Computed values

HSE06@PBE gives zinc-blende GaSb a calculated bandgap energy of 0.77 eV. Measurements on GaSb (F-43m) find a band gap of 0.7 eV (ZnS type, 298 K).
r2SCAN+D3(BJ)-ATM gives In4AlP3Sb2 (Cm) a calculated bandgap energy of 0.28 eV.
PBEsol gives the (110) surface of zinc-blende GaP (F-43m) (11.7 Å film) a calculated bandgap energy of 1.05 eV. Measurements on GaP (F-43m) find a band gap of 2.24 eV (p-type).
LDA gives a 2D slab of monoclinic HfVS4 (P2/m, no. 10) (1L) a calculated bandgap energy of 0.00 eV.
HSEsol gives Re2Mo2S3Se2Te3 (Cm) a calculated bandgap energy of 0.00 eV.
optB86b-vdW gives a sheet of In2SeS (P-3m1) (3 layers) a calculated bandgap energy of 0.96 eV.
r²SCAN gives cubic C(111) surface (Fd-3m, no. 227) (H-terminated 10.3 Å slab) a calculated bandgap energy of 3.21 eV. Experimentally, bulk C (diamond, Fd-3m) has a band gap of 5.4 eV (0 K).
HSE06@PBE predicts that K2NiF4-type Ba2SnO4(001) surface (6.6 Å slab) has a calculated bandgap energy of 3.75 eV.
PBEsol predicts that orthorhombic Al4PAs3 (Pmm2, no. 25) has a calculated bandgap energy of 1.19 eV.
PBEsol gives ScAl3N4 (P3m1) a calculated bandgap energy of 3.02 eV.
PBE gives a 2D slab of Sn2SeSTe2 a calculated bandgap energy of 0.00 eV.
HSEsol predicts that the (11-20) surface of KNaI2 (R-3m) (9.4 Å film) has a calculated bandgap energy of 4.40 eV.
HSE06@PBE gives trigonal Ga3Al3As2PSb3(10-10) surface (P31m, no. 157) (18.8 Å slab) a calculated bandgap energy of 0.99 eV.
LDA predicts that a 2D slab of rhombohedral PbBr2 (R-3m, no. 166) (N = 2 layers) has a calculated bandgap energy of 2.49 eV. When bulk PbBr2 (Pnma) is measured, the band gap is 4.1 eV (8 K, two-photon excitation spectroscopy).
PBEsol gives trigonal In2YAlN4 (P3m1, no. 156) a calculated bandgap energy of 0.77 eV.
RPBE gives monoclinic YTaO4(100) surface (P2_1, no. 4) (15.5 Å slab) a calculated bandgap energy of 3.00 eV. Experimentally, YTaO4 (phase not stated) has an optical gap of 5.1 eV (undoped, absorption and luminescence spectra).